Computed values

At the HISS level, TaWMo2 in #65 shows a DOS near EF (about ±0.2 eV) of 0.330 states/eV per atom and a ⟨vF⟩ of 7.476 10⁵ m/s. According to SCAN, Ir2Si in #225 has a DOS near EF (about ±0.2 eV) of 0.774 states/eV per atom and a ⟨vF⟩ of 7.154 10⁵ m/s. According to hybrid DFT (HSE06), Sc3AlSi2 in #71 has a DOS near EF (about ±0.2 eV) of 0.447 states/eV per atom. According to DFT (r2SCAN), ZnSb2 in #71 (using the MgSb2 cell parameters) has a DOS near EF (about ±0.2 eV) of 0.422 states/eV per atom. According to hybrid DFT (HSE06), Ag3In in #25 (remark: doubtful: the k-mesh, or the interpolation on it, may be too coarse) has a DOS near EF (about ±0.2 eV) of 0.289 states/eV per atom. According to DFT (LDA), La2Sc2Sn2N in #139 has a DOS near EF (about ±0.2 eV) of 0.862 states/eV per atom. At the DFT (PBEsol) level, V2Ag3Zn in #123 (remark: not the ground state; doubtful) shows a DOS near EF (about ±0.2 eV) of 1.090 states/eV per atom, an orientationally averaged unscreened plasma frequency of 5.276 eV, a basal-plane Drude plasma energy ħω_p of 5.879 eV, an unscreened plasma frequency along c of 3.790 eV, a ρ × λ (directional average) of 7.201 10⁻¹⁶ Ω m² and an ab-plane ρ × λ of 5.931 10⁻¹⁶ Ω m². At the DFT (PBEsol) level, Pt4GeSi in #123 shows a DOS near EF (about ±0.2 eV) of 0.278 states/eV per atom, a Hill shear modulus of 65.63 GPa, a Hill-averaged Young's modulus of 178.5 GPa, an elastic constant C11 of 293.8 GPa, an elastic constant C12 of 216.9 GPa and an elastic constant C13 of 169.1 GPa. At the DFT (LDA) level, Ca6PtAg in #38 shows a DOS near EF (about ±0.2 eV) of 0.792 states/eV per atom. According to r²SCAN+rVV10, FeCu4S4 in #121 (under 3 GPa pressure) has a DOS near EF (about ±0.2 eV) of 0.297 states/eV per atom, a spin polarization near EF of 95.40 % and a largest atomic spin magnetic moment of 3.214 Bohr magnetons. At the SCAN level, Sn2Ge3 in R-3m shows a DOS near EF (about ±0.2 eV) of 0.083 states/eV per atom. According to SCAN, NbV2Rh3 in #123 has a DOS near EF (about ±0.2 eV) of 0.986 states/eV per atom. At the DFT (LDA) level, VS in #8 shows a DOS near EF (about ±0.2 eV) of 0.596 states/eV per atom and a ⟨vF⟩ of 1.470 10⁵ m/s. According to DFT (LDA), hcp In in #194 has a DOS near EF (about ±0.2 eV) of 0.472 states/eV per atom, a ⟨vF⟩ of 13.11 10⁵ m/s, an orientationally averaged unscreened plasma frequency of 9.886 eV, a basal-plane Drude plasma energy ħω_p of 9.519 eV, an unscreened plasma frequency along c of 10.58 eV and a ρ × λ (directional average) of 7.497 10⁻¹⁶ Ω m². In the lab, In (I4/mmm) shows a plasma energy of 10.9 eV (unrestricted Drude plus two-Lorentz fit). According to AM05, Sr2FeAuO6 in #148 (remark: not the ground state) has a DOS near EF (about ±0.2 eV) of 0.266 states/eV per atom, a spin polarization near EF of -21.62 % and a largest atomic spin magnetic moment of 2.692 Bohr magnetons. At the DFT (r2SCAN) level, LaPdAl in #187 (using the LaPdGa cell parameters) shows a DOS near EF (about ±0.2 eV) of 0.789 states/eV per atom, a ⟨vF⟩ of 4.572 10⁵ m/s, an orientationally averaged unscreened plasma frequency of 4.688 eV, a basal-plane Drude plasma energy ħω_p of 4.886 eV, an unscreened plasma frequency along c of 4.266 eV and a ρ × λ (directional average) of 11.70 10⁻¹⁶ Ω m². According to DFT (PBEsol), CaAu2AlS4 in #121 has a DOS near EF (about ±0.2 eV) of 0.261 states/eV per atom. At the WC level, CaAu2As2 in #139 shows a DOS near EF (about ±0.2 eV) of 0.318 states/eV per atom. According to vdW-DF-cx, Ta2Au in P4/nmm has a DOS near EF (about ±0.2 eV) of 0.702 states/eV per atom. According to HISS, V2RhSi2 in #127 has a DOS near EF (about ±0.2 eV) of 0.407 states/eV per atom. According to DFT (r2SCAN), Y3IrPd2Al3 in #189 has a DOS near EF (about ±0.2 eV) of 0.619 states/eV per atom. According to WC, RuIr5 in Cmmm (+3% biaxial strain in the (001) plane, other dimensions held) has a DOS near EF (about ±0.2 eV) of 0.971 states/eV per atom. At the HISS level, VCrIr3Mn3 in P-6m2 (remark: doubtful: a missing or small moment may come from starting with too little spin, or none) shows a DOS near EF (about ±0.2 eV) of 0.497 states/eV per atom. At the r²SCAN+rVV10 level, AgNi2Sn in P4/mmm shows a DOS near EF (about ±0.2 eV) of 0.628 states/eV per atom and a ⟨vF⟩ of 3.838 10⁵ m/s. According to hybrid DFT (HSE06), Mg2Y3Ag in P4/mmm has a DOS near EF (about ±0.2 eV) of 0.767 states/eV per atom. At the vdW-DF-cx+SOC level, CsCl-type TiRh shows a DOS near EF (about ±0.2 eV) of 1.437 states/eV per atom. At the OFR2 level, ZrGeSb in P4/nmm (+2% uniaxial strain along [001]) shows a DOS near EF (about ±0.2 eV) of 0.336 states/eV per atom, an energy relative to the unstrained structure of 4.192 meV atom⁻¹ and a uniaxial stress (tension positive) of 3.598 GPa. At the TASK level, Nb6SbAl in #200 (using the Nb6WAl cell parameters) shows a DOS near EF (about ±0.2 eV) of 1.169 states/eV per atom. According to DFT (LDA), Co4Pt in #71 has a DOS near EF (about ±0.2 eV) of 1.151 states/eV per atom, a spin polarization near EF of -66.54 % and a largest atomic spin magnetic moment of 1.673 Bohr magnetons. At the MS-B86bl level, V2CGe in #160 shows a DOS near EF (about ±0.2 eV) of 0.649 states/eV per atom and a ⟨vF⟩ of 2.927 10⁵ m/s. At the DFT (r2SCAN) level, W2Ta3 in #12 shows a DOS near EF (about ±0.2 eV) of 0.815 states/eV per atom. At the hybrid DFT (HSE06) level, Pb2ZnSnSe4 in #10 shows a DOS near EF (about ±0.2 eV) of 0.029 states/eV per atom.